First-principles data

Compound; Symmetry; Case; Functional; Remark; Result; measured
Y2Ga2AlAs5; R3m; -; DFT (PBEsol); -; E_f -0.49 eV atom⁻¹; -
In2AlSb3; P3m1; -; r2SCAN meta-GGA; -; cell volume per atom 33.2 Å3/atom; -
monoclinic CaZrP2O8; C2/m, no. 12; -; DFT (PBEsol); -; electron band mass 1.52 m_e; -
MgCd3HgSe5; R3m; -; DFT (PBEsol); -; "lowest ω_opt(Γ) (< 0 if imaginary) 20.37 cm-1; mean κ_lat (T = 300 K) 2.078 W m-1 K-1; phonon thermal conductivity κph in the plane normal to c at 300 K 2.553 W m-1 K-1; isotropic average of the lattice thermal conductivity tensor at 300 K in the absence of isotopic disorder 2.116 W m-1 K-1"; -
triclinic MgBiSbF12; P1, no. 1; +3% (001) biaxial strain; r2SCAN+rVV10; -; cell volume per atom 13.5 Å3/atom; -
CaAg3Ge; P4mm; -; PET-OMat-S (machine-learned potential); -; "C44 25.34 GPa; VRH Poisson's ratio 0.363; longitudinal sound velocity vl (polycrystalline) 3.486 km s⁻¹; vt (polycrystal) 1.615 km s⁻¹; elastic-constant Debye temperature TD 194.2 K"; -
cubic InB3N4; P-43m, no. 215; -; DFT (PBEsol); -; static εr 13.2; -
tetragonal LaIn2Al2; I4/mmm, no. 139; -; r2SCAN meta-GGA; -; ρ0 × λ (∥ c) 11.88 10⁻¹⁶ Ω m²; -
CuMn2InS4; I-42m; -; DFT (PBEsol); without LO-TO splitting; highest Γ-point phonon frequency 333 cm-1; -
rhombohedral SrMgS2O8; R-3, no. 148; -; vdW-DF3-opt1; -; electron band mass 0.49 m_e; -
Ag2ZnSiS4; I-4; -; r2SCAN meta-GGA; -; "hole effective mass mh* harmonically averaged over directions 0.953 m_e; Γ-point frequency of the computational cell's topmost phonon branch 495.9 cm-1"; -
orthorhombic strontium titanate (SrTiO3); Imma, no. 74; -; r2SCAN meta-GGA; -; cell volume per atom 11.9 Å3/atom; SrTiO3 (Pm-3m): volume 11.91 Å³/atom (diffraction)
monoclinic bismuth dioxide (BiO2); C2/c, no. 15; -; r2SCAN+D4; -; cell volume per atom 14.1 Å3/atom; volume 13.98 Å³/atom (diffraction)
monoclinic In3BiPt; Cm, no. 8; -; DFT (PBEsol); -; calculated band gap 0.00 eV; -
orthorhombic YSc2InN4; Pmm2, no. 25; -2% (010) biaxial strain; r2SCAN meta-GGA; -; cell volume per atom 12.3 Å3/atom; -
V6RhSi; Pm-3; -; DFT (PBEsol); -; "VRH Poisson's ratio 0.295; longitudinal sound velocity vl (polycrystalline) 7.166 km s⁻¹; vt (polycrystal) 3.865 km s⁻¹; elastic-constant Debye temperature TD 548.4 K"; -